Compound & Space group & Case & Functional & Remark & Result & measured \\
\hline
SnSTe & P21/m & - & r2SCAN+D3(BJ)-ATM & - & average DOS within approximately ±0.2 eV of the Fermi level 0.180 states/eV per atom & - \\
WMo & Cmmm & +2% biaxial strain in the (010) plane & r²SCAN & - & average DOS within approximately ±0.2 eV of the Fermi level 0.494 states/eV per atom; average Fermi velocity 8.028 10⁵ m/s; average in-plane stress (σ$_{xx}$ + σ$_{yy}$)/2 (tensile > 0) 8.867 GPa & - \\
NbTaC & R3m & - & MS2 & - & average DOS within approximately ±0.2 eV of the Fermi level 0.639 states/eV per atom; average Fermi velocity 3.754 10⁵ m/s & - \\
MoCo$_2$Al & Fm$\bar{3}$m & - & PW91 & - & average DOS within approximately ±0.2 eV of the Fermi level 0.958 states/eV per atom; average Fermi velocity 2.342 10⁵ m/s; spin polarization near the Fermi level 10.26 %; largest atomic spin magnetic moment 1.066 μB & - \\
ordered Ba$_{0.5}$Ca$_{0.5}$NbO$_3$ & Fm$\bar{3}$m & - & vdW-DF-cx & - & average DOS within approximately ±0.2 eV of the Fermi level 0.252 states/eV per atom; Hill-averaged shear modulus G$_H$ 91.01 GPa; VRH Young's modulus 235.1 GPa; elastic constant C$_{11}$ 373.7 GPa; elastic constant C$_{12}$ 94.80 GPa; elastic constant C$_{44}$ 67.95 GPa & - \\
In3Ga2Sb5 & R3m & - & GGA-PBEsol & - & average DOS within approximately ±0.2 eV of the Fermi level 0.036 states/eV per atom & - \\
3R-tantalum disulfide & R3m & at 0.5 GPa & rev-vdW-DF2 & - & average DOS within approximately ±0.2 eV of the Fermi level 0.776 states/eV per atom; average Fermi velocity 2.633 10⁵ m/s & - \\
Fe$_2$PtNi$_5$ & P4/mmm & +0.5% uniaxial strain along [001] & GGA-PBEsol & - & average DOS within approximately ±0.2 eV of the Fermi level 0.807 states/eV per atom; spin polarization near the Fermi level -59.91 %; largest atomic spin magnetic moment 2.916 μB; E$_{strain}$ 0.132 meV/atom; σ$_{uniaxial}$ (tensile > 0) 0.919 GPa & - \\
Sn2SbNbO6 & Pmm2 & on the lattice of Pb2SbNbO6 & GGA-PBEsol & - & average DOS within approximately ±0.2 eV of the Fermi level 0.229 states/eV per atom & - \\
Ni$_5$AuSn$_2$ & Amm2 & -1.5% uniaxial strain along [010] & GGA-PBE & - & average DOS within approximately ±0.2 eV of the Fermi level 0.582 states/eV per atom & - \\
L12 FeNi3 & Pm-3m & - & AM05 & - & average DOS within approximately ±0.2 eV of the Fermi level 0.716 states/eV per atom; average Fermi velocity 3.089 10⁵ m/s; spin polarization near the Fermi level -56.56 %; largest atomic spin magnetic moment 2.849 μB & ordered moment 3 μB (for Fe, ordered alloy, approximate value, neutron scattering) \\
tetrataenite (NiFe) & - & - & GGA-PBE & - & average DOS within approximately ±0.2 eV of the Fermi level 0.632 states/eV per atom; average Fermi velocity 4.527 10⁵ m/s; spin polarization near the Fermi level -46.94 %; largest atomic spin magnetic moment 2.652 μB & Fe0.5Ni0.5 (alloy, Fm-3m): ordered moment 2.6 μB (for Fe, neutron diffraction and magnetometry) \\
NiCu$_2$Zn & P4/mmm & +1.5% uniaxial strain along [001] & GGA-PBE & - & average DOS within approximately ±0.2 eV of the Fermi level 0.300 states/eV per atom; E$_{strain}$ 0.969 meV/atom; σ$_{uniaxial}$ (tensile > 0) 1.698 GPa & - \\
bcc iron & - & - & GGA-PBE & - & average DOS within approximately ±0.2 eV of the Fermi level 1.002 states/eV per atom; average Fermi velocity 3.750 10⁵ m/s; spin polarization near the Fermi level 29.79 %; largest atomic spin magnetic moment 2.311 μB & ordered moment 2.175 μB (α, for Fe, 300 K, spin moment) \\
Hf$_2$ZrCN & R3m & -1.5% biaxial strain in the (0001) plane & GGA-PBEsol & - & average DOS within approximately ±0.2 eV of the Fermi level 0.687 states/eV per atom; E$_{strain}$ 7.223 meV/atom; average in-plane stress (σ$_{xx}$ + σ$_{yy}$)/2 (tensile > 0) -5.570 GPa & - \\
Hf$_2$Ni$_2$Al & P4/mbm & - & GGA-PBE & - & average DOS within approximately ±0.2 eV of the Fermi level 0.665 states/eV per atom & - \\
fcc nickel & - & - & GGA-PBEsol & - & average DOS within approximately ±0.2 eV of the Fermi level 1.684 states/eV per atom; average Fermi velocity 2.801 10⁵ m/s; spin polarization near the Fermi level -80.01 %; Hill-averaged shear modulus G$_H$ 107.8 GPa; VRH Young's modulus 279.4 GPa; elastic constant C$_{11}$ 317.6 GPa & shear modulus 78.5 GPa (mean of published measurements), Young's modulus 200 GPa (annealed), C11 248.1 GPa (fcc, 298 K) \\
CrSi2-type tantalum digermanide & - & - & revTPSS & - & average DOS within approximately ±0.2 eV of the Fermi level 0.380 states/eV per atom & - \\
cubic trivanadium silicide & - & - & r²SCAN & doubtful: the average over energy may be far from the value at the Fermi level itself, and can even change the other way & average DOS within approximately ±0.2 eV of the Fermi level 1.440 states/eV per atom & - \\
α-zirconium & - & -1.2% biaxial strain in the (0001) plane & r²SCAN & - & average DOS within approximately ±0.2 eV of the Fermi level 0.858 states/eV per atom; average Fermi velocity 3.718 10⁵ m/s; E$_{strain}$ 3.929 meV/atom; average in-plane stress (σ$_{xx}$ + σ$_{yy}$)/2 (tensile > 0) -2.077 GPa & - \\
Co$_4$GaGe$_3$ & R3 & -2% biaxial strain in the (11-20) plane & DFT-LDA & - & average DOS within approximately ±0.2 eV of the Fermi level 0.885 states/eV per atom; spin polarization near the Fermi level -8.42 %; largest atomic spin magnetic moment 0.070 μB & - \\
Ni2In-type Cu$_2$In & - & - & GGA-PBEsol & - & average DOS within approximately ±0.2 eV of the Fermi level 0.183 states/eV per atom & - \\
Ag$_5$InSnSb & Pmm2 & -1.5% biaxial strain in the (001) plane & DFT-LDA & - & average DOS within approximately ±0.2 eV of the Fermi level 0.310 states/eV per atom; E$_{strain}$ 1.990 meV/atom; average in-plane stress (σ$_{xx}$ + σ$_{yy}$)/2 (tensile > 0) -0.763 GPa & - \\
ordered Si$_{0.5}$Ge$_{0.5}$ & I$\bar{4}$m2 & - & GGA-PBE & - & average DOS within approximately ±0.2 eV of the Fermi level 0.377 states/eV per atom; average Fermi velocity 13.22 10⁵ m/s & - \\